First-principles data

At the r2SCAN+rVV10 level, In6 Pd1 Sn2 in Amm2 shows a bulk modulus B of 58 GPa.

According to DFT (r2SCAN), In3AlBi4 in P-43m has a bulk modulus B of 38 GPa.

At the DFT (r2SCAN) level, Cd2 In3 Li3 in R3m shows a bulk modulus B of 41 GPa.

According to DFT (r2SCAN), Cu1 In5 Se8 in P-42m has a bulk modulus B of 33 GPa.

At the DFT (PBEsol) level, ScV2Al4 in I4/mmm shows a bulk modulus B of 124 GPa.

According to r2SCAN+rVV10, orthorhombic PdS₂ has a bulk modulus B of 53 GPa.

According to DFT (r2SCAN), Ce1 Ir2 Sn2 in P4/nmm has a bulk modulus B of 135 GPa.

At the DFT (r2SCAN) level, Ba2 In1 Se5 Y1 in Cmc2₁ shows a bulk modulus B of 37 GPa.

At the DFT (r2SCAN) level, B3 V1 in C2/m shows a bulk modulus B of 275 GPa.

At the DFT (r2SCAN) level, WC-type VN shows a bulk modulus B of 358 GPa. In experiments on VN (B1, Fm-3m), the bulk modulus is 268 GPa (film on MgO substrate, may not reflect bulk value).

At the r2SCAN+rVV10 level, O7 Ta2 Th1 in Imma shows a bulk modulus B of 159 GPa.

According to DFT (r2SCAN), Y3Al4 in Immm has a bulk modulus B of 69 GPa.

At the DFT (r2SCAN) level, Ge2 Ni2 Sr1 in I4/mmm (treated as non-magnetic) shows a bulk modulus B of 72 GPa.

At the r2SCAN+rVV10 level, thortveitite-type Ca₂As₂O₇ shows a bulk modulus B of 91 GPa.

According to DFT (r2SCAN), C2 Er1 W1 in Pnma has a bulk modulus B of 224 GPa.

At the r2SCAN+rVV10 level, KNaSe in Pnma shows a bulk modulus B of 25 GPa.

At the r2SCAN+rVV10 level, CaPb3Se4 in Pm-3m shows a bulk modulus B of 54 GPa.

At the DFT (r2SCAN) level, Ba6 Hf1 O8 in Fm-3m shows a bulk modulus B of 80 GPa.

At the r2SCAN+rVV10 level, La3ZnSn2 in Cmcm shows a bulk modulus B of 55 GPa.

According to r2SCAN+U, huntite-type CeFe₃(BO₃)₄ has a bulk modulus B of 176 GPa.

According to DFT (r2SCAN), Al1 La1 Zn1 in C2/m has a bulk modulus B of 56 GPa.

According to r2SCAN+rVV10, Se2 Ta3 Te4 in C2/m has a bulk modulus B of 38 GPa.

According to DFT (r2SCAN), AlB2-type VB₂ has a bulk modulus B of 296 GPa. Experimentally, VB2 (P6/mmm) has a bulk modulus of 322 GPa.

According to r2SCAN+rVV10, Bi2 Mg2 Yb1 in P-3m1 has a bulk modulus B of 42 GPa. Measurements on it find a bulk modulus of 37.6 GPa (synchrotron XRD in a diamond anvil cell).